formula & space group & case & functional & remark & result & measured \\
\hline
Sn3Si7 & I-4m2 & +0.75% uniaxial strain along [001] & DFT (r2SCAN) & - & mean transverse strain -0.211 % & - \\
ScGa$_{2}$AlO$_{6}$ & Cm & - & SevenNet-0 (machine-learned potential) & - & bulk modulus 155 GPa & - \\
spinel CoNi$_{2}$S$_{4}$ & - & +2% isotropic strain within the (100) plane & DFT (r2SCAN) & - & density of states within about 0.4 eV of the Fermi level 0.516 states/eV per atom; energy relative to the unstrained cell 7.743 meV/atom; mean in-plane stress, positive in tension 4.303 GPa & - \\
hafnium titanate (HfTiO$_{4}$) & R-3m & - & DFT-PBE & - & calculated smallest direct gap 1.777 eV & - \\
3C-carborundum & - & +2% [001] uniaxial strain, lateral dimensions fixed & DFT (r2SCAN) & without LO-TO splitting & highest zone-center phonon frequency 782 cm-1 & unstrained SiC (3C (zinc blende), F-43m): highest zone-centre phonon 797.5 cm⁻¹ (292 K, FTIR reflectance) \\
GeSi$_{2}$O$_{6}$ & C222 & -0.8% isotropic strain within the (010) plane & MS2 & - & calculated band gap 4.83 eV & - \\
In$_{3}$GaTe$_{2}$Se$_{2}$ & Cm & -0.5% axial strain in the [100] direction & PBE+D3(BJ) & - & lattice constant a 17.18 Å; lattice constant b 4.101 Å; lattice constant c 7.118 Å; density 5.551 g/cm³; mean distance to the nearest neighbour 2.651 Å; shortest distance from Te to its first shell of neighbours 2.691 Å & - \\
2H-WSSe & P63mc & +2% biaxial strain in the (0001) plane & GW (G₀W₀@PBE) & - & calculated band gap 1.13 eV & WSSe (P3m1): optical gap 1.84 eV (film, 1 layer, photoluminescence band centre) \\
Ti2Au3In3 & Amm2 & at 6 GPa & DFT (r2SCAN) & - & density of states within about 0.2 eV of the Fermi level 0.567 states/eV per atom & - \\
Ba$_{3}$Ca & Pm-3m & - & DFT (r2SCAN) & doubtful & density of states within about 0.2 eV of the Fermi level 1.643 states/eV per atom; mean Fermi velocity 1.909 10⁵ m/s & - \\
Cd$_{3}$Hg$_{3}$S$_{5}$Se & P3m1 & - & DFT-PBEsol & - & volume 25.7 Å³/atom & - \\
YAlO3 & Imma & -2% biaxial strain in the (001) plane & MACE-MPA-0 (machine-learned potential) & - & volume 10.1 Å³/atom & unstrained YAlO3 (P63/mmc): volume 12.34 Å³/atom (diffraction) \\
Ga$_{2}$AlBAs$_{4}$ & Pm & +1.5% [100] uniaxial strain, lateral dimensions fixed & GFN1-xTB (tight binding) & - & energy relative to the unstrained cell 1.664 meV/atom; uniaxial stress, positive in tension 1.700 GPa & - \\
Co$_{5}$Cu & P-6m2 & -1.5% isotropic strain within the (0001) plane & DFT-PBE & - & volume 10.8 Å³/atom & - \\
K$_{2}$Hg$_{3}$Ge$_{2}$Se$_{8}$ & C2 & - & PET-OMat-S (machine-learned potential) & without LO-TO splitting & highest zone-center phonon frequency 276 cm-1 & - \\
PbSc$_{4}$Te$_{7}$ & P-3m1 & - & DFT-PBE & - & mean electron effective mass 0.75 m_e & - \\